Computed values

formula & symmetry & functional & remark & volume per atom [Å³ per atom] & lab value \\
\hline
monoclinic KPb$_{2}$Cl$_{5}$ & P2$_{1}$/c, No. 14 & optB88-vdW & it relaxed far from the starting structure & 27.5 & volume = 27.44 Å³/atom (diffraction) \\